Relaxed structures from a DFT study of Au on Ge's site in GeSe (Pnma)

They can include metastable forms and reference structures, such as a clean host or a free molecule. Learned potentials proposed many of the starting structures, and made any amorphous part.

A periodic cell (1 Au, 23 Ge and 24 Se atoms, charge -2, net moment 1 μB), relaxed in HSE06:
48
Lattice="0 -3.7969 -9.0978 0 -11.3908 0 -10.9665 0 -4.5489" pbc="T T T"
Ge -9.698 -10.423 -12.991
Ge -9.693 -6.594 -12.986
Au -10.549 -14.259 -12.867
Se -9.249 -8.502 -11.375
Se -9.398 -12.234 -11.316
Se -9.34 -4.779 -11.328
Ge -6.879 -4.677 -10.953
Ge -6.938 -12.275 -10.925
Ge -6.745 -8.484 -10.803
Se -7.028 -6.572 -9.161
Se -7.128 -2.806 -9.242
Se -7.072 -10.392 -9.142
Se -3.473 -12.445 -9.008
Se -3.697 -8.603 -9.041
Se -3.415 -4.758 -9.018
Ge -9.52 -6.592 -8.762
Ge -9.567 -10.397 -8.745
Ge -9.591 -2.815 -8.723
Ge -4.035 -10.559 -7.404
Ge -4.008 -6.648 -7.4
Ge -4.093 -2.93 -7.411
Se -9.322 -12.313 -7.062
Se -9.318 -8.481 -7.027
Se -9.328 -4.706 -7.019
Se -1.65 -10.469 -6.618
Se -1.637 -6.685 -6.598
Se -1.766 -2.896 -6.442
Ge -6.914 -4.684 -6.281
Ge -6.899 -12.162 -6.219
Ge -6.911 -8.558 -6.245
Ge -1.433 -12.346 -4.88
Ge -1.438 -8.571 -4.912
Se -7.587 -10.379 -4.653
Ge -1.476 -4.832 -4.736
Se -7.281 -6.595 -4.618
Se -7.283 -2.768 -4.631
Se -3.935 -8.603 -4.47
Se -3.979 -4.823 -4.489
Se -3.916 -12.357 -4.439
Ge -4.21 -6.721 -2.772
Ge -4.151 -2.916 -2.78
Ge -4.186 -10.483 -2.737
Se -1.644 -10.435 -2.366
Se -1.669 -2.911 -2.354
Se -1.724 -6.667 -2.333
Ge -1.277 -4.787 -0.704
Ge -0.912 -0.758 -0.656
Ge -0.972 -8.753 -0.593

A periodic cell (1 Au, 23 Ge and 24 Se atoms, charge -3), relaxed in HSE06:
48
Lattice="0 -3.7969 -9.0978 0 -11.3908 0 -10.9665 0 -4.5489" pbc="T T T"
Ge -9.721 -10.395 -12.952
Au -10.462 -14.271 -12.923
Ge -9.692 -6.606 -12.944
Se -9.345 -12.228 -11.31
Se -9.206 -8.496 -11.32
Se -9.295 -4.778 -11.311
Ge -6.894 -12.273 -10.893
Ge -6.843 -4.673 -10.901
Ge -6.695 -8.494 -10.75
Se -7.132 -2.791 -9.2
Se -7.047 -10.411 -9.1
Se -7.011 -6.56 -9.126
Se -3.412 -12.464 -9.011
Se -3.776 -8.612 -9.048
Se -3.389 -4.733 -8.981
Ge -9.56 -10.381 -8.756
Ge -9.522 -6.591 -8.789
Ge -9.609 -2.795 -8.715
Ge -3.994 -10.6 -7.413
Ge -3.993 -6.62 -7.391
Ge -4.056 -2.903 -7.378
Se -9.326 -12.29 -7.049
Se -9.304 -8.473 -7.034
Se -9.364 -4.699 -7.031
Se -1.62 -10.48 -6.605
Se -1.64 -6.698 -6.593
Se -1.748 -2.908 -6.399
Ge -6.879 -8.549 -6.252
Ge -6.944 -4.672 -6.287
Ge -6.874 -12.158 -6.235
Ge -1.447 -12.378 -4.852
Ge -1.451 -8.558 -4.914
Se -7.475 -10.371 -4.646
Se -7.302 -6.598 -4.63
Se -4.109 -4.843 -4.63
Ge -1.581 -4.803 -4.599
Se -7.271 -2.75 -4.626
Se -3.943 -12.316 -4.469
Se -3.952 -8.641 -4.48
Ge -4.298 -6.7 -2.868
Ge -4.315 -2.945 -2.92
Ge -4.12 -10.488 -2.693
Se -1.576 -10.441 -2.357
Se -1.861 -6.66 -2.391
Se -1.882 -2.968 -2.436
Ge -1.406 -4.797 -0.778
Ge -0.772 -0.752 -0.659
Ge -0.819 -8.791 -0.593

A periodic cell (1 Au, 23 Ge and 24 Se atoms, charge +3), relaxed in HSE06:
48
Lattice="0 -3.7969 -9.0978 0 -11.3908 0 -10.9665 0 -4.5489" pbc="T T T"
Ge -9.795 -6.518 -13.048
Ge -9.847 -10.293 -12.882
Au -10.559 -14.111 -12.731
Se -9.359 -8.362 -11.373
Se -9.486 -4.672 -11.303
Ge -6.778 -8.28 -11.075
Ge -6.916 -4.482 -11.057
Ge -6.843 -12.219 -10.961
Se -9.389 -11.75 -10.745
Se -7.007 -6.439 -9.353
Se -6.588 -10.229 -9.271
Se -7.028 -2.71 -9.241
Se -3.709 -4.885 -9.097
Se -3.556 -12.489 -8.978
Se -3.599 -8.68 -9.04
Ge -9.481 -6.493 -8.916
Ge -9.502 -2.849 -8.759
Ge -8.823 -10.561 -8.655
Ge -4.13 -3.026 -7.46
Se -9.375 -8.603 -7.351
Ge -4.139 -6.79 -7.437
Ge -4.039 -10.551 -7.349
Se -9.266 -12.292 -7.052
Se -9.271 -4.722 -7.063
Se -1.634 -10.52 -6.671
Se -1.697 -6.73 -6.749
Se -1.689 -2.923 -6.666
Ge -6.891 -4.672 -6.26
Ge -7.098 -8.585 -6.112
Ge -7 -12.042 -5.91
Ge -1.339 -12.39 -4.959
Ge -1.324 -8.586 -5.036
Ge -1.237 -4.896 -5.048
Se -7.436 -6.562 -4.631
Se -7.315 -2.734 -4.561
Se -3.816 -12.492 -4.513
Se -3.784 -8.651 -4.51
Se -3.697 -4.902 -4.465
Se -8.099 -10.203 -4.391
Ge -4.136 -10.568 -2.854
Ge -4.038 -6.815 -2.798
Ge -4.087 -3.013 -2.82
Se -1.658 -10.583 -2.335
Se -1.602 -2.976 -2.23
Se -1.528 -6.839 -2.091
Ge -1.216 -8.86 -0.637
Ge -1.259 -1.051 -0.627
Ge -1.158 -4.837 -0.53

A periodic cell (1 Au, 23 Ge and 24 Se atoms, charge +2, net moment 1 μB), relaxed in DD-RSH-CAM:
48
Lattice="0 -3.7969 -9.0978 0 -11.3908 0 -10.9665 0 -4.5489" pbc="T T T"
Ge -9.73 -10.383 -12.983
Ge -9.786 -6.612 -12.996
Au -10.399 -14.144 -12.715
Se -9.282 -8.476 -11.354
Se -9.419 -4.816 -11.275
Se -9.314 -12.092 -11.202
Ge -6.907 -4.575 -11.013
Ge -6.818 -12.207 -10.925
Ge -6.738 -8.403 -10.919
Se -7.096 -2.739 -9.256
Se -6.96 -10.289 -9.191
Se -6.976 -6.489 -9.25
Se -3.681 -8.653 -9.055
Se -3.597 -4.85 -9.067
Se -3.568 -12.453 -9.035
Ge -9.426 -10.354 -8.78
Ge -9.44 -6.538 -8.763
Ge -9.555 -2.787 -8.705
Ge -4.132 -2.976 -7.469
Ge -4.134 -10.565 -7.405
Ge -4.172 -6.751 -7.444
Se -9.325 -12.244 -7.076
Se -9.276 -8.442 -7.076
Se -9.254 -4.68 -7.029
Se -1.694 -10.487 -6.694
Se -1.729 -6.721 -6.707
Se -1.704 -2.902 -6.657
Ge -6.835 -4.653 -6.269
Ge -7.003 -12.128 -6.105
Ge -6.947 -8.562 -6.114
Ge -1.309 -12.35 -5.009
Ge -1.343 -8.592 -5.023
Ge -1.253 -4.854 -5.026
Se -7.282 -6.538 -4.587
Se -7.33 -2.749 -4.608
Se -3.783 -12.472 -4.497
Se -7.836 -10.339 -4.511
Se -3.815 -8.645 -4.461
Se -3.716 -4.849 -4.432
Ge -4.155 -10.582 -2.816
Ge -4.111 -6.777 -2.768
Ge -4.089 -2.958 -2.782
Se -1.659 -10.534 -2.346
Se -1.612 -6.746 -2.157
Se -1.593 -2.938 -2.215
Ge -1.126 -8.743 -0.66
Ge -1.112 -0.978 -0.66
Ge -1.201 -4.818 -0.509

A periodic cell (1 Au, 23 Ge and 24 Se atoms, charge +1), relaxed in DD-RSH-CAM with forces of up to 0.15 eV/Å left:
48
Lattice="0 -3.7969 -9.0978 0 -11.3908 0 -10.9665 0 -4.5489" pbc="T T T"
Ge -9.699 -10.242 -12.925
Ge -9.78 -6.557 -12.857
Se -9.458 -12.149 -11.27
Se -9.158 -8.431 -11.247
Se -9.307 -4.758 -11.176
Ge -6.908 -12.285 -10.947
Ge -6.624 -8.441 -10.771
Ge -6.805 -4.657 -10.823
Ge -1.282 -8.58 -9.596
Ge -1.277 -4.832 -9.622
Se -6.941 -10.4 -9.155
Se -7.086 -2.721 -9.171
Se -6.893 -6.54 -9.068
Se -3.752 -8.658 -9.027
Se -3.731 -4.864 -9.012
Se -3.676 -12.475 -8.942
Ge -9.398 -6.427 -8.915
Ge -9.416 -10.418 -8.838
Ge -9.578 -2.76 -8.707
Ge -4.084 -10.532 -7.314
Ge -4.1 -6.774 -7.341
Ge -4.092 -3.02 -7.282
Se -9.413 -12.208 -7.057
Se -9.374 -8.522 -7.142
Se -9.335 -4.684 -7.068
Se -1.626 -10.52 -6.732
Se -1.625 -6.73 -6.708
Se -1.64 -2.955 -6.693
Ge -6.912 -4.63 -6.278
Ge -7.032 -12.168 -6.24
Ge -6.889 -8.5 -6.243
Ge -1.363 -12.43 -5.035
Ge -1.322 -8.633 -5.02
Ge -1.326 -4.826 -5.01
Se -7.599 -10.29 -4.569
Au -9.949 -9.321 -4.612
Se -7.28 -6.534 -4.628
Se -7.374 -2.699 -4.628
Se -3.861 -12.444 -4.521
Se -3.82 -8.636 -4.513
Se -3.795 -4.879 -4.436
Ge -4.235 -10.541 -2.854
Ge -4.135 -6.795 -2.774
Ge -4.127 -2.939 -2.797
Se -1.755 -10.564 -2.259
Se -1.615 -6.754 -2.171
Se -1.641 -2.91 -2.209
Ge -1.384 -8.704 -0.684

A periodic cell (1 Au, 23 Ge and 24 Se atoms, net moment 1 μB), relaxed in DD-RSH-CAM:
48
Lattice="0 -3.7969 -9.0978 0 -11.3908 0 -10.9665 0 -4.5489" pbc="T T T"
Au -9.492 -14.24 -12.295
Se -9.18 -8.555 -11.535
Se -9.262 -11.991 -11.328
Se -9.341 -5.105 -11.344
Ge -6.806 -12.245 -10.801
Ge -6.705 -8.527 -10.798
Ge -6.844 -4.8 -10.841
Ge -1.3 -12.379 -9.62
Ge -1.293 -8.6 -9.622
Se -7.206 -2.842 -9.215
Se -7.094 -10.377 -9.071
Se -7.039 -6.659 -9.093
Se -3.775 -12.424 -9.04
Se -3.766 -8.625 -9.04
Se -3.751 -4.832 -9.03
Ge -9.529 -6.7 -8.579
Ge -9.64 -2.864 -8.576
Ge -9.584 -10.411 -8.549
Ge -4.149 -10.535 -7.358
Ge -4.152 -6.745 -7.367
Ge -4.103 -2.938 -7.365
Se -9.26 -12.345 -6.921
Se -9.223 -4.774 -6.93
Se -9.235 -8.543 -6.83
Se -1.676 -10.474 -6.741
Se -1.683 -6.708 -6.734
Se -1.63 -2.888 -6.743
Ge -6.806 -12.281 -6.284
Ge -6.743 -8.582 -6.254
Ge -6.734 -4.714 -6.347
Ge -1.287 -12.362 -5.073
Ge -1.265 -4.806 -5.075
Ge -1.329 -8.589 -5.045
Se -7.092 -2.828 -4.667
Se -7.182 -10.451 -4.639
Se -7.012 -6.615 -4.644
Se -3.758 -12.411 -4.504
Se -3.799 -8.622 -4.476
Se -3.739 -4.807 -4.505
Ge -9.499 -6.611 -4.126
Ge -9.576 -2.93 -4.118
Ge -4.142 -10.534 -2.798
Ge -4.159 -6.711 -2.83
Ge -4.108 -2.927 -2.83
Se -1.657 -10.493 -2.202
Se -1.677 -6.697 -2.2
Se -1.631 -2.9 -2.203
Ge -1.27 -1 -0.527

A periodic cell (1 Au, 23 Ge and 24 Se atoms, charge -1), relaxed in DD-RSH-CAM with forces of up to 0.11 eV/Å left:
48
Lattice="0 -3.7969 -9.0978 0 -11.3908 0 -10.9665 0 -4.5489" pbc="T T T"
Au -8.853 -14.266 -12.68
Se -9.262 -8.502 -11.483
Se -9.405 -12.126 -11.311
Se -9.527 -4.877 -11.321
Ge -7.022 -4.743 -10.886
Ge -6.96 -12.212 -10.827
Ge -6.792 -8.467 -10.802
Ge -1.327 -12.394 -9.637
Ge -1.305 -8.563 -9.619
Ge -1.35 -4.772 -9.626
Se -7.227 -2.813 -9.21
Se -3.803 -12.401 -9.079
Se -7.14 -10.334 -9.077
Se -3.798 -8.604 -9.082
Se -7.102 -6.583 -9.122
Se -3.828 -4.805 -9.1
Ge -9.634 -10.401 -8.609
Ge -9.611 -6.627 -8.586
Ge -9.661 -2.811 -8.578
Ge -4.156 -10.517 -7.405
Ge -4.196 -6.716 -7.415
Ge -4.182 -2.92 -7.404
Se -9.269 -12.294 -6.927
Se -9.343 -8.507 -6.888
Se -9.298 -4.718 -6.911
Se -1.684 -10.472 -6.778
Se -1.704 -6.678 -6.777
Se -1.708 -2.892 -6.79
Ge -6.771 -12.347 -6.476
Ge -6.828 -8.395 -6.467
Ge -6.841 -4.665 -6.239
Ge -1.301 -12.394 -5.12
Ge -1.282 -8.569 -5.108
Ge -1.31 -4.769 -5.118
Se -6.776 -10.375 -4.939
Se -3.777 -12.427 -4.553
Se -7.145 -6.615 -4.621
Se -7.195 -2.722 -4.625
Se -3.74 -8.58 -4.517
Se -3.796 -4.818 -4.507
Ge -9.613 -6.631 -4.02
Ge -9.674 -2.812 -4.027
Ge -4.196 -10.522 -2.902
Ge -4.131 -6.72 -2.825
Ge -4.139 -2.918 -2.848
Se -1.706 -10.488 -2.232
Se -1.659 -6.678 -2.19
Se -1.665 -2.879 -2.206

A periodic cell (1 Au, 23 Ge and 24 Se atoms, charge -2, net moment 1 μB), relaxed in DD-RSH-CAM:
48
Lattice="0 -3.7969 -9.0978 0 -11.3908 0 -10.9665 0 -4.5489" pbc="T T T"
Ge -9.71 -10.427 -12.982
Ge -9.703 -6.59 -12.978
Au -10.537 -14.256 -12.884
Se -9.248 -8.502 -11.37
Se -9.389 -12.232 -11.3
Se -9.33 -4.779 -11.315
Ge -6.923 -12.27 -10.916
Ge -6.862 -4.681 -10.947
Ge -6.73 -8.484 -10.8
Se -7.019 -6.576 -9.151
Se -7.121 -2.807 -9.234
Se -7.064 -10.387 -9.13
Se -3.483 -12.442 -9.016
Se -3.694 -8.604 -9.042
Se -3.42 -4.764 -9.026
Ge -9.524 -6.591 -8.766
Ge -9.572 -10.398 -8.749
Ge -9.596 -2.814 -8.723
Ge -4.045 -10.559 -7.402
Ge -4.018 -6.649 -7.398
Ge -4.106 -2.933 -7.415
Se -9.323 -12.312 -7.055
Se -9.317 -8.483 -7.021
Se -9.33 -4.706 -7.016
Se -1.649 -10.47 -6.623
Se -1.635 -6.685 -6.603
Se -1.771 -2.896 -6.447
Ge -6.904 -4.684 -6.284
Ge -6.886 -12.163 -6.221
Ge -6.899 -8.552 -6.243
Ge -1.431 -12.348 -4.881
Ge -1.433 -8.572 -4.911
Ge -1.473 -4.83 -4.737
Se -7.563 -10.379 -4.645
Se -7.285 -6.592 -4.614
Se -7.284 -2.768 -4.632
Se -3.942 -8.599 -4.473
Se -3.984 -4.827 -4.492
Se -3.924 -12.359 -4.444
Ge -4.23 -6.723 -2.771
Ge -4.169 -2.918 -2.782
Ge -4.207 -10.484 -2.738
Se -1.651 -10.436 -2.376
Se -1.67 -2.909 -2.361
Se -1.726 -6.668 -2.338
Ge -1.264 -4.785 -0.701
Ge -0.913 -0.775 -0.674
Ge -0.977 -8.736 -0.611

A periodic cell (1 Au, 23 Ge and 24 Se atoms, charge -3), relaxed in DD-RSH-CAM:
48
Lattice="0 -3.7969 -9.0978 0 -11.3908 0 -10.9665 0 -4.5489" pbc="T T T"
Au -10.452 -14.273 -12.929
Ge -9.722 -10.405 -12.945
Ge -9.692 -6.597 -12.935
Se -9.343 -12.238 -11.293
Se -9.199 -8.495 -11.315
Se -9.292 -4.768 -11.291
Ge -6.889 -12.263 -10.877
Ge -6.828 -4.687 -10.896
Ge -6.678 -8.493 -10.751
Se -7.137 -2.8 -9.2
Se -7.043 -10.393 -9.084
Se -7.007 -6.572 -9.115
Se -3.424 -12.459 -9.022
Se -3.773 -8.617 -9.044
Se -3.397 -4.733 -8.986
Ge -9.57 -10.394 -8.759
Ge -9.528 -6.585 -8.782
Ge -9.619 -2.792 -8.703
Ge -4.007 -10.604 -7.408
Ge -4.002 -6.62 -7.392
Ge -4.065 -2.9 -7.38
Se -9.337 -12.289 -7.029
Se -9.305 -8.483 -7.031
Se -9.366 -4.695 -7.01
Se -1.615 -10.478 -6.624
Se -1.639 -6.694 -6.601
Se -1.745 -2.914 -6.41
Ge -6.921 -4.673 -6.298
Ge -6.864 -12.16 -6.236
Ge -6.87 -8.54 -6.242
Ge -1.442 -12.378 -4.866
Ge -1.444 -8.561 -4.923
Se -7.462 -10.371 -4.642
Se -7.297 -6.586 -4.623
Se -4.11 -4.851 -4.639
Ge -1.574 -4.8 -4.6
Se -7.269 -2.759 -4.631
Se -3.943 -12.318 -4.471
Se -3.954 -8.631 -4.484
Ge -4.317 -6.699 -2.86
Ge -4.327 -2.949 -2.925
Ge -4.141 -10.484 -2.696
Se -1.877 -2.957 -2.452
Se -1.575 -10.442 -2.369
Se -1.858 -6.668 -2.402
Ge -1.402 -4.794 -0.786
Ge -0.785 -0.758 -0.669
Ge -0.829 -8.78 -0.609

A periodic cell (1 Au, 23 Ge and 24 Se atoms, charge +3), relaxed in DD-RSH-CAM:
48
Lattice="0 -3.7969 -9.0978 0 -11.3908 0 -10.9665 0 -4.5489" pbc="T T T"
Ge -9.943 -10.39 -12.875
Ge -9.955 -6.6 -12.895
Au -10.448 -14.13 -12.671
Se -9.38 -8.487 -11.268
Se -9.457 -4.811 -11.206
Se -9.393 -12.059 -11.066
Ge -6.798 -8.363 -11.06
Ge -6.932 -4.542 -11.066
Ge -6.843 -12.214 -11.025
Se -6.802 -10.263 -9.306
Se -6.915 -6.482 -9.331
Se -7.043 -2.713 -9.295
Se -3.501 -12.428 -9.069
Se -3.515 -8.642 -9.05
Se -3.489 -4.856 -9.079
Ge -9.191 -10.376 -8.838
Ge -9.361 -6.543 -8.848
Ge -9.514 -2.794 -8.768
Ge -4.083 -6.747 -7.467
Ge -4.113 -2.963 -7.535
Ge -4.071 -10.544 -7.434
Se -9.277 -8.486 -7.185
Se -9.327 -12.205 -7.137
Se -9.28 -4.705 -7.091
Se -1.671 -10.515 -6.609
Se -1.682 -6.753 -6.631
Se -1.719 -2.91 -6.635
Ge -6.896 -4.664 -6.214
Ge -6.974 -8.547 -6.051
Ge -7.043 -12.116 -6.044
Ge -1.265 -4.85 -4.982
Ge -1.35 -12.4 -4.937
Ge -1.358 -8.623 -4.928
Se -7.497 -6.532 -4.571
Se -7.497 -2.743 -4.588
Se -3.825 -12.509 -4.458
Se -7.94 -10.288 -4.46
Se -3.833 -8.678 -4.415
Se -3.723 -4.869 -4.425
Ge -4.155 -10.623 -2.773
Ge -4.081 -3.004 -2.753
Ge -4.088 -6.793 -2.742
Se -1.654 -10.526 -2.356
Se -1.564 -2.913 -2.251
Se -1.587 -6.746 -2.207
Ge -1.081 -8.717 -0.684
Ge -1.028 -0.96 -0.698
Ge -1.076 -4.808 -0.618

A periodic cell (24 Ge and 24 Se atoms), relaxed in HSE06:
48
Lattice="0 -3.7969 -9.0978 0 -11.3908 0 -10.9665 0 -4.5489" pbc="T T T"
Se -9.279 -12.27 -11.453
Se -9.277 -8.462 -11.459
Se -9.278 -4.684 -11.435
Ge -6.807 -12.231 -10.854
Ge -6.801 -8.452 -10.855
Ge -6.797 -4.64 -10.857
Se -7.137 -10.347 -9.17
Se -7.129 -6.555 -9.19
Se -7.119 -2.75 -9.18
Se -3.751 -12.364 -9.076
Se -3.756 -8.562 -9.075
Se -3.752 -4.771 -9.072
Ge -9.607 -10.375 -8.602
Ge -9.584 -6.574 -8.592
Ge -9.579 -2.772 -8.599
Ge -4.106 -10.472 -7.405
Ge -4.113 -6.677 -7.402
Ge -4.104 -2.878 -7.406
Se -9.267 -12.256 -6.922
Se -9.271 -8.476 -6.913
Se -9.265 -4.667 -6.923
Se -1.65 -10.441 -6.763
Se -1.653 -6.643 -6.757
Se -1.644 -2.847 -6.76
Ge -6.805 -12.229 -6.27
Ge -6.807 -8.447 -6.279
Ge -6.796 -4.646 -6.291
Ge -1.313 -12.333 -5.087
Ge -1.321 -8.541 -5.083
Ge -1.32 -4.742 -5.082
Se -7.179 -10.342 -4.608
Se -7.154 -6.548 -4.61
Se -7.149 -2.756 -4.61
Se -3.778 -12.362 -4.515
Se -3.784 -8.564 -4.51
Se -3.786 -4.764 -4.515
Ge -9.642 -10.382 -4.007
Ge -9.618 -6.576 -4.028
Ge -9.619 -2.773 -4.035
Ge -4.107 -10.474 -2.835
Ge -4.117 -6.673 -2.838
Ge -4.112 -2.873 -2.837
Se -1.632 -10.437 -2.232
Se -1.643 -6.642 -2.239
Se -1.637 -2.849 -2.239
Ge -1.286 -8.535 -0.565
Ge -1.292 -4.743 -0.565
Ge -1.288 -0.945 -0.567
